TaRuRhAl (P4mm) by GGA-PBEsol -> elastic stiffness constant C13 199.4 GPa, elastic stiffness constant C33 311.0 GPa, elastic stiffness constant C44 113.0 GPa, polycrystalline Poisson's ratio ν (Hill average) 0.322, polycrystalline P-wave velocity 5.523 km/s, transverse sound velocity v_t of the polycrystalline aggregate 2.830 km/s
sodium indate (R-3m), uniaxially strained by +1% along [0001] by GGA-PBEsol (remark: doubtful) -> lattice contribution to the c-axis thermal conductivity at 300 K 4.267 W/mK
Au2S (Pn-3m) by GGA-PBEsol -> bulk modulus B 82 GPa; vs observed: bulk modulus 18.6 GPa (cubic cuprite-type, powder, 300 K, diamond-anvil cell synchrotron XRD)
zincblende zinc oxide, at 10 GPa by rigid-ion Morse (force field) -> cell volume per atom 11.0 Å³/atom; vs observed: ZnO (P63mc) at ambient pressure: volume 11.90 Å³/atom (293 K, diffraction)